compound; symmetry; system; experiment; method; remark; result
Ga2B2N3As; P3m1; -; -; r²SCAN+rVV10; -; "lattice parameter a 2.626 angstrom; lattice constant c 16.99 angstrom; calculated density 4.551 g cm⁻³; mean nearest-neighbor separation 1.873 angstrom"
β-krypton difluoride; -; at 2 GPa; "KrF2 (P42/mnm) at ambient pressure: a = 4.585, c = 5.827 Å (193 K); KrF2 (solid) at ambient pressure: density 3.24 g/cm³"; HSE06+D3; -; "lattice parameter a 4.465 angstrom; lattice constant c 5.584 angstrom; calculated density 3.634 g cm⁻³; mean nearest-neighbor separation 1.871 angstrom; smallest first-neighbour distance of krypton 1.871 angstrom; distance from krypton to the furthest atom in its first coordination sphere 1.871 angstrom"
Ni2CuSe6; C2/m; +2% uniaxial strain along [010]; -; PBEsol; doubtful: the k-mesh, or the interpolation on it, may be too coarse; "lattice parameter a 11.19 angstrom; lattice constant c 7.729 angstrom; calculated density 6.923 g cm⁻³; mean nearest-neighbor separation 2.382 angstrom; smallest first-neighbour distance of copper 2.463 angstrom; distance from copper to the furthest atom in its first coordination sphere 2.480 angstrom"
Pt3SSe3Te2; Cm; +1% biaxial strain in the (001) plane; -; PBEsol; -; "lattice parameter a 20.04 angstrom; unit cell dimension b 3.864 angstrom; lattice constant c 4.915 angstrom; calculated density 9.682 g cm⁻³; mean nearest-neighbor separation 2.524 angstrom; smallest first-neighbour distance of sulfur 2.390 angstrom"